wurtzite GaP by HSE06@PBE → calculated smallest direct gap 2.137 eV; vs experiment: GaP (P63mc): band gap 2.19 eV (nanostructure, film, 10 K, photoluminescence excitation)
CsCl-type CsI [Pm-3m] by HSE06@PBE → calculated smallest direct gap 4.668 eV; vs experiment: band gap 6.2 eV
monoclinic GaAlN2 (gallium aluminum nitride) [Cm], (010) face, 4.8 Å slab by HSE06@PBE → calculated smallest direct gap 2.772 eV
orthorhombic PAsO4 [Pnma], nanosheet, 1-layer slab by HSE06@PBE → calculated smallest direct gap 6.377 eV
rhombohedral SiGe [R-3m], (11-20) face, H-terminated 4.0 Å slab by GLLB-SC → calculated smallest direct gap 3.088 eV
trigonal KAlMo2O8 (potassium aluminum molybdenum oxide) [P-3m1], (10-10) face, 9.7 Å slab by WC → calculated smallest direct gap 0.669 eV
1T-SnSe2 [P-3m1], sheet, 2 layers by HSEsol → calculated smallest direct gap 1.542 eV; vs experiment: bulk SnSe2 (CdI2 type, P-3m1): smallest direct gap 1.62 eV (single crystal, 300 K, forbidden direct transitions, optical absorption edge)
orthorhombic TiGeO4 [Cmmm], (010) face, 6.4 Å slab by DFT-HSE06 → calculated smallest direct gap 3.365 eV
orthorhombic Zn5S3SeTe [Imm2], (100) face, 6.0 Å slab by DFT-PBE → calculated smallest direct gap 1.361 eV
monoclinic BiSbS3 [Cm], nanosheet, 3 layers thick by r²SCAN+rVV10 → calculated smallest direct gap 1.040 eV
hexagonal BiTeCl [P63mc] by HSEsol → calculated smallest direct gap 1.674 eV; vs experiment: band gap 0.7 eV (polar hexagonal layered, optical spectroscopy)
Ga2PAs [Pmn21], (100) surface, 7.9 Å film by DFT-PBEsol → calculated smallest direct gap 1.085 eV; vs experiment: GaP0.5As0.5 (alloy, F-43m): smallest direct gap 2.04 eV (polycrystal, 1e+17 carriers per cm³, 300 K, electroreflectance)
β-Ga2O3 [C2/m], (100) face, 17.9 Å slab by optB88-vdW → calculated smallest direct gap 2.171 eV; vs experiment: bulk Ga2O3 (β, C2/m): smallest direct gap 4.9 eV (ARPES)
monoclinic Ga3AlN3P [Cm], (010) face, 5.0 Å slab by DFT-r2SCAN → calculated smallest direct gap 1.713 eV
wurtzite InP, (10-10) face, 7.2 Å slab by PBE+D3 → calculated smallest direct gap 1.179 eV; vs experiment: InP (P63mc): band gap 1.42 eV (nanostructure, 300 K, photoluminescence)
3R-WS2, nanosheet, 1-layer slab by DFT-r2SCAN → calculated smallest direct gap 2.053 eV; vs experiment: bulk WS2 (3R, R3m): smallest direct gap 2.06 eV (77 K, A exciton transition energy, exciton binding not added)
trigonal CdZn2O3 (cadmium zinc oxide) [P3m1], (11-20) face, 8.4 Å slab by PBEsol+D3 → calculated smallest direct gap 0.965 eV
CaBGeP, (100) film, about 8 Å thick (on the ordered crystal's own axes), with Zr for the outermost Ge by HSEsol → calculated smallest direct gap 0.480 eV
2H-PbI2 [P-3m1], nanosheet, 2 layers thick by r²SCAN+D3(BJ) → calculated smallest direct gap 2.891 eV; vs experiment: bulk PbI2 (P-3m1): band gap 2.5 eV (earlier measurements by other methods)
ZrSSe [Imma], (110) surface, 10.7 Å film by HSE06@PBE → calculated smallest direct gap 1.591 eV
rhombohedral In4AlP3As2 [R3m] by DFT (LDA) → calculated smallest direct gap 0.417 eV
wurtzite InAs [P63mc], (10-10) face, 11.3 Å slab by DFT-HSE06 → calculated smallest direct gap 1.107 eV; vs experiment: InAs (wurtzite, P63mc): band gap 0.48 eV (nanostructure, 10 K, polarized photocurrent spectroscopy)
alpha-quartz SiO2, (0001) face, 7.3 Å slab by HSE06@PBE → calculated smallest direct gap 5.556 eV; vs experiment: bulk SiO2 (P42/mnm): optical gap 8.75 eV (single crystal, 290 K, optical absorption threshold)
trigonal Mg2SSe [P3m1], (11-20) face, 8.3 Å slab by DFT-PBEsol → calculated smallest direct gap 3.052 eV
monoclinic BiSbTe3 [P2/m], nanosheet, 1-layer slab by r²SCAN+D4 → calculated smallest direct gap 1.173 eV
tetragonal Sc2AlN3 (scandium aluminum nitride) [I4/mmm], (001) face, 19.6 Å slab by RPBE → calculated smallest direct gap 0.200 eV
monoclinic Cd3SSeTe [Cm], (010) face, 6.5 Å slab by HSE06@PBE → calculated smallest direct gap 2.366 eV
cinnabar-type HgSe by GLLB-SC → calculated smallest direct gap 1.255 eV; vs experiment: HgSe (F-43m): band gap 0.0 eV (zero-gap material)
tetragonal WO3 [P4/ncc], (100) surface, 5.3 Å film by DFT (LDA) → calculated smallest direct gap 2.656 eV; vs experiment: bulk WO3 (P21/c): smallest direct gap 3.5 eV (direct optical gap, photoelectrochemical)
tetragonal Ga2AlSb3 (gallium aluminum antimonide) [I-4m2] by PBE+D4 → calculated smallest direct gap 0.384 eV
Cu2InAlO4 [R-3m], (11-20) surface, 4.6 Å film by RPBE+D3 → calculated smallest direct gap 0.445 eV
trigonal MgSiAs2 [P3m1], (11-20) face, 4.0 Å slab by PBEsol+D3(BJ) → calculated smallest direct gap 1.499 eV; vs experiment: bulk MgSiAs2 (I-42d): optical gap 1.83 eV (at an unstated temperature)